Calculated properties

NbS [P-6m2]
functional: LDA
volume per atom: 15 Å³/atom
expt.: volume = 15.55 Å³/atom (diffraction)

Cu2Cr3 [I4/mmm], at 4 GPa
functional: r2SCAN
remark: doubtful
computed band gap: 0.0 eV

Al4SrS7 [C2/c], +2% uniaxial strain along [010]
functional: r2SCAN
E(ε) − E(0): 1.813 meV/atom
uniaxial stress (tension positive): 1.187 GPa

BeCdSSe [P3m1]
functional: PBEsol
remark: without LO-TO splitting
highest Γ-point phonon frequency: 614 cm⁻¹